Simulation summary

Crystal; Space group; Case; Functional; Remark; Theoretical energy band gap [eV]; experiment
Pb5STe4; C2/m; (100) surface, 12.9 Å film; hybrid DFT (HSE06); -; 1.43; -
IrB (iridium monoboride); Cmcm, #63; (100) surface plane, 8.1 Å thin film; hybrid DFT (HSE06); -; 0.00; -
Sn2Al3CoLa3; P-62m, #189; -; hybrid DFT (HSE06); -; 0.00; -
AuIrHf4; P4/mmm, #123; (110) surface plane, 9.1 Å thin film; hybrid DFT (HSE06); -; 0.00; -
Ca3N2 (tricalcium dinitride); P-3m1, #164; (11-20) surface plane, 9.6 Å thin film; hybrid DFT (HSE06); -; 1.31; bulk Ca3N2 (α, anti-bixbyite, Ia-3): band gap = 1.55 eV
RuV; -; (110)-oriented film, approximately 13 Å thick; HISS; -; 0.00; -
HgKS; C2/m, #12; (001) surface plane, 21.3 Å thin film; DFT (r2SCAN); -; 1.31; -
SnZrS3Se; Pmn21, #31; two-dimensional crystal, 2 layers thick; HSE06+D3; -; 0.92; -
CdScCsBr6; P312, #149; (11-20) surface plane, 7.0 Å thin film; HISS; -; 5.20; -
ZnSnSeTe; P63mc, #186; two-dimensional crystal, layer number N = 1; hybrid DFT (HSE06); -; 1.96; -
Fe2BaSe4; I4/m, #87; -; LAK; "not the ground state; doubtful"; 0.00; -
Zr4IrPt; P4/mcc; -; SG4; -; 0.00; -
Pb3Mg2S4Se; R-3m, #166; (11-20) surface plane, 4.0 Å thin film; LAK; -; 2.93; -
CaO2 (calcium dioxide); -; (001)-oriented film, ca. 14 Å thick, outermost calcium exchanged for barium; DFT (r2SCAN); doubtful; 0.95; -
Cu5AgPt4; -; (101)-oriented film, approximately 8 Å in thickness, {501}-oriented in the parent tetragonal frame, ruthenium in place of the outermost copper; DFT (PBEsol); -; 0.00; -
Zn5Pd; Amm2, #38; (110) surface plane, 4.6 Å thin film; hybrid DFT (HSE06); -; 0.00; -
Pt2Ta; -; (001)-oriented film, approximately 10 Å thick; WC; -; 0.00; -
Pt3Ta2S2Se8; C2/m, #12; -; rVV10; -; 0.00; -
Ca2Y4Ag3; Amm2; -; DFT-LDA; -; 0.00; -
NbTi2CN2; I4mm, #107; (100) surface plane, 6.1 Å thin film; hybrid DFT (HSE06); -; 0.00; -
SnZr2La; Cmcm, #63; (001) surface plane, 8.8 Å thin film; hybrid DFT (HSE06); -; 0.00; -
TaRuCu4; F-43m; -; hybrid DFT (HSE06); -; 0.00; -
arsenopyrite-type FeAsSe; -; (100) surface plane, 10.7 Å thin film; hybrid DFT (HSE06); -; 1.01; bulk FeAsSe (P21/c): band gap = 0.6 eV (Arrhenius slope of resistivity)
SnCd2Pd3Gd3; Amm2, #38; -; hybrid DFT (HSE06); -; 0.00; -
Ti2Ni2CuAl5; P4/mbm; -; hybrid DFT (HSE06); -; 0.00; -
Pd2Pt7NiCo2; I4mm, #107; -; hybrid DFT (HSE06); -; 0.00; -
CuIr8; I4/mmm, #139; -; PBEsol+DMFT; -; 0.00; -
BiHf4AsP2; P-6m2, #187; (11-20) surface plane, 3.7 Å thin film; HISS; -; 0.00; -
In3ZnAg3; P63/mmc, #194; -; r²SCAN+D3(BJ)-ATM; -; 0.00; -
Ag3Rh2Mg4; P-3m1, #164; -; mBEEF; -; 0.00; -
ScSeS; P-1, #2; (100) surface plane, 11.2 Å thin film; hybrid DFT (HSE06); doubtful: the k-mesh, or the interpolation on it, may be too coarse; 1.35; -
Co4YBaP4; P4/mmm, #123; (101) surface plane, 10.6 Å thin film; hybrid DFT (HSE06); -; 0.00; -